| Formula | Space group | System | Method | Remark | Theoretical E$_{gap}$ [eV] | observed |
|---|---|---|---|---|---|---|
| IrZnTl$_2$ | P4$_2$/mnm | - | HSE06 | - | 0.1 | - |
| ZnInGa$_3$ON$_4$ | R3m | - | r²SCAN+rVV10 | - | 0.9 | - |
| MgZnO2 | Pna21 | - | HSE06 | - | 3.9 | MgZnO2 (alloy, P63mc): band gap 4.5 eV (film) |
| Fe$_3$Co$_2$ | I4/mmm | - | r2SCAN | - | 0.0 | - |
| Y$_5$Zr$_6$NbN$_{12}$ | P4/mmm | - | PBEsol | - | 0.0 | - |
| CaSnN2 | R-3m | start: r²SCAN | GW (G0W0 from r²SCAN) | - | 2.9 | band gap 2.3 eV (UV-vis diffuse reflectance) |
| aluminum orthovanadate (AlVO$_4$) | P3$_1$21 | - | r²SCAN+U | - | 4.0 | - |
| Dy$_6$Ga$_3$Sn$_7$ | P-6 | - | r2SCAN | 4f levels left out | 0.0 | - |
| GdMnNi$_4$ | F-43m | - | r2SCAN | - | 0.0 | - |
| Ge$_2$Si | Cmcm | - | HSE06 | - | 0.7 | - |
| LaBi2 | Pnnm | - | r²SCAN+rVV10 | - | 0.0 | - |
| ruthenium tetraphosphide (RuP$_4$) | C2/c | - | r2SCAN | - | 1.0 | RuP4 (r, CdP4 type, P21/c): band gap 0.38 eV (powder, 300 to 500 K, thermal gap, twice the resistivity activation energy, resistivity vs temperature) |
| Li$_2$MgAlBTe$_5$ | C222$_1$ | - | B3LYP | - | 3.2 | - |
| YNb$_3$O$_6$ | R32 | - | DD-RSH-CAM with spin-orbit coupling | - | 2.2 | - |
| KGa$_2$(N$_3$)N$_2$ | Cmc2$_1$ | - | r2SCAN | - | 2.4 | - |
| MgB2N2 | R-3m | - | HSE06 | - | 3.0 | - |